Simulation summary

- SrYAgSe3 [Cmcm]: AM05 calculated largest spacing between adjacent energy levels near the Fermi level 1.379 eV, calculated highest occupied to lowest unoccupied eigenvalue gap 1.379 eV
- RbNaPtAs2 [No. 15]: LDA calculated largest spacing between adjacent energy levels near the Fermi level 0.305 eV, calculated highest occupied to lowest unoccupied eigenvalue gap 0.305 eV
- Pb5SnS5Se [Pm]: HSE06 calculated largest spacing between adjacent energy levels near the Fermi level 0.480 eV, calculated highest occupied to lowest unoccupied eigenvalue gap 0.480 eV
- Sc2In3GaN6 [No. 156], neutral Ga_In (site 1 of 3), 36-atom cell: MGGAC calculated largest spacing between adjacent energy levels near the Fermi level 2.213 eV, calculated highest occupied to lowest unoccupied eigenvalue gap 2.213 eV
- KAcSeTe [R3m], neutral Se-on-Te antisite, 28-atom cell: SCAN+rVV10 calculated largest spacing between adjacent energy levels near the Fermi level 2.419 eV, calculated highest occupied to lowest unoccupied eigenvalue gap 2.419 eV
- Bi2S3O12 [No. 15], Zn_Bi, 1 in 4: PBEsol+D3 calculated largest spacing between adjacent energy levels near the Fermi level 3.837 eV, calculated highest occupied to lowest unoccupied eigenvalue gap 0.092 eV
- CsGdCdSe3 [No. 63]: r²SCAN calculated largest spacing between adjacent energy levels near the Fermi level 2.340 eV, calculated highest occupied to lowest unoccupied eigenvalue gap 2.340 eV [experimental value: band gap 2.6 eV (single crystal, (010) face)]
- NbSeBr3 [No. 13], neutral V_Nb, 40-atom cell: HSE06+SOC calculated largest spacing between adjacent energy levels near the Fermi level 1.095 eV, calculated highest occupied to lowest unoccupied eigenvalue gap 1.095 eV, total magnetization of the cell 0.994 μB, maximum atom-resolved spin moment 0.406 μB, largest single-atom μ_orb (magnitude) 0.004 μB
- FePTe [No. 14], neutral V_Te, 36-atom cell: HSE06 (remark: doubtful: the run may have ended in a false, metastable or unconverged electronic or spin state) calculated largest spacing between adjacent energy levels near the Fermi level 1.129 eV, calculated highest occupied to lowest unoccupied eigenvalue gap 1.129 eV, total magnetization of the cell 2 μB, maximum atom-resolved spin moment 1.423 μB
- cubic MgO2: DD-RSH-CAM calculated largest spacing between adjacent energy levels near the Fermi level 9.462 eV, calculated highest occupied to lowest unoccupied eigenvalue gap 9.462 eV [experimental value: MgO2 (Pa-3): optical gap 4.41 eV (nanostructure, UV-Vis absorption)]
- Ba2SnTe3 [No. 164], neutral V_Te (next to 3 Ba and 3 Sn), 24-atom cell: N12-SX calculated largest spacing between adjacent energy levels near the Fermi level 0.979 eV, calculated highest occupied to lowest unoccupied eigenvalue gap 0.979 eV
- ScInGaN3 [No. 164]: DD-r2SCANH calculated largest spacing between adjacent energy levels near the Fermi level 2.854 eV, calculated highest occupied to lowest unoccupied eigenvalue gap 2.854 eV
- KAu2PSe4 [No. 23], Si_P, 1 in 4: HSE06 calculated largest spacing between adjacent energy levels near the Fermi level 1.229 eV, calculated highest occupied to lowest unoccupied eigenvalue gap 0.000 eV
- CdHg2ZnS4 [No. 160]: r2SCANh calculated largest spacing between adjacent energy levels near the Fermi level 1.205 eV, calculated highest occupied to lowest unoccupied eigenvalue gap 1.205 eV
- WSe2, 2D sheet: PBEsol calculated largest spacing between adjacent energy levels near the Fermi level 1.687 eV, calculated highest occupied to lowest unoccupied eigenvalue gap 1.687 eV
- In3Al4P6As [Cm], neutral In vacancy (site 3 of 3), 42-atom cell: LDA (remark: doubtful: the moment doesn't fit the electron count, so bands are partly filled on this k-mesh) calculated largest spacing between adjacent energy levels near the Fermi level 1.281 eV, calculated highest occupied to lowest unoccupied eigenvalue gap 0.000 eV
- InGa7Te2Se6 [No. 1], neutral V_Se (site 5 of 6), 32-atom cell: r2SCAN+D3(BJ) calculated largest spacing between adjacent energy levels near the Fermi level 0.729 eV, calculated highest occupied to lowest unoccupied eigenvalue gap 0.729 eV
- KYRuH6 [No. 216], neutral O_i, 36-atom cell: evGW0@r2SCAN calculated largest spacing between adjacent energy levels near the Fermi level 3.502 eV, calculated highest occupied to lowest unoccupied eigenvalue gap 3.502 eV
- Rb2CaZn2Se4 [No. 12], neutral V_Ca, 36-atom cell: HSE06 calculated largest spacing between adjacent energy levels near the Fermi level 2.120 eV, calculated highest occupied to lowest unoccupied eigenvalue gap 0.185 eV, total magnetization of the cell 2 μB, maximum atom-resolved spin moment 0.287 μB
- InAl4P2As3 [Imm2]: HSE06 calculated largest spacing between adjacent energy levels near the Fermi level 1.902 eV, calculated highest occupied to lowest unoccupied eigenvalue gap 1.902 eV
- TaNbO5 [No. 6], neutral V_O (next to 2 Nb), 28-atom cell: HSE03 (remark: doubtful: the moment doesn't fit the electron count, so bands are partly filled on this k-mesh) calculated largest spacing between adjacent energy levels near the Fermi level 2.623 eV, calculated highest occupied to lowest unoccupied eigenvalue gap 0.000 eV, total magnetization of the cell 0.750 μB, maximum atom-resolved spin moment 0.436 μB
- CoI2O6 [P21], S substituting for O (site 1 of 6), 1 in 24: PBE0 calculated largest spacing between adjacent energy levels near the Fermi level 4.588 eV, calculated highest occupied to lowest unoccupied eigenvalue gap 4.588 eV, total magnetization of the cell 12 μB, maximum atom-resolved spin moment 2.715 μB [experimental value: undoped CoI2O6 (P21): band gap 3.7 eV (powder, optical absorption edge)]
- Ca2AgO6At [No. 146]: MN15-L calculated largest spacing between adjacent energy levels near the Fermi level 2.809 eV, calculated highest occupied to lowest unoccupied eigenvalue gap 0.000 eV
- ScSbSe2Te, As_Te (next to 3 Sb) in a sheet, 1 in 6: vdW-DF3-opt2 calculated largest spacing between adjacent energy levels near the Fermi level 0.800 eV, calculated highest occupied to lowest unoccupied eigenvalue gap 0.000 eV
- In5Al3P2As6 [No. 8], Te_P (next to 2 Al and 2 In), 1 in 4: HSE06 calculated largest spacing between adjacent energy levels near the Fermi level 0.995 eV, calculated highest occupied to lowest unoccupied eigenvalue gap 0.000 eV
- CaMoO4 [No. 141], Nb_Mo, 1 in 6: r2SCAN0 calculated largest spacing between adjacent energy levels near the Fermi level 4.458 eV, calculated highest occupied to lowest unoccupied eigenvalue gap 1.472 eV, total magnetization of the cell 1 μB, maximum atom-resolved spin moment 0.273 μB [experimental value: undoped CaMoO4 (I41/a): band gap 4.76 eV (single crystal, optical absorption edge)]
- BaO8Cl2 [Fddd], neutral O interstitial, 44-atom cell: DD-RSH-CAM calculated largest spacing between adjacent energy levels near the Fermi level 10.21 eV, calculated highest occupied to lowest unoccupied eigenvalue gap 10.21 eV
- K3YB2O6 [No. 58]: TASK calculated largest spacing between adjacent energy levels near the Fermi level 5.977 eV, calculated highest occupied to lowest unoccupied eigenvalue gap 5.977 eV
- SeO2 [No. 26]: HSE06 calculated largest spacing between adjacent energy levels near the Fermi level 4.777 eV, calculated highest occupied to lowest unoccupied eigenvalue gap 4.777 eV
- AsS2 [No. 4]: GW (G0W0@r2SCAN) calculated largest spacing between adjacent energy levels near the Fermi level 2.304 eV, calculated highest occupied to lowest unoccupied eigenvalue gap 2.304 eV
- BaNiO3 [No. 186], Nb_Ni, 1 in 6: RS-DDH (remark: doubtful: the run may have ended in a false, metastable or unconverged electronic or spin state) calculated largest spacing between adjacent energy levels near the Fermi level 1.561 eV, calculated highest occupied to lowest unoccupied eigenvalue gap 0.000 eV
- AgZn2InS4 [I-42m], As substituting for S, 1 in 16: HSE06 (remark: doubtful: a missing or small moment may come from starting with too little spin, or none) calculated largest spacing between adjacent energy levels near the Fermi level 1.263 eV, calculated highest occupied to lowest unoccupied eigenvalue gap 0.000 eV [experimental value: undoped Ag0.5In0.5ZnS2 (alloy): optical gap 1.95 eV (solid solution of ZnS and AgInS2)]